Calculated properties

When triclinic LiGeS$_{2}$ (P$\bar{1}$, triclinic) is calculated with DFT-r2SCAN, the V/N is 21.1 A^3/atom.

We ran DFT-r2SCAN on tetragonal Al$_{4}$RuCo$_{3}$ (P4/mmm, tetragonal) and found that its V/N is 11.9 A^3/atom.

When NiPd5P (P4/mmm) is calculated with DFT-r2SCAN, the V/N is 14.6 A^3/atom.

When C8H7NO2 (P21) is calculated with r²SCAN+rVV10, the V/N is 9.1 A^3/atom. Experimentally, it has a volume of 9.86 Å³/atom (110 K, diffraction).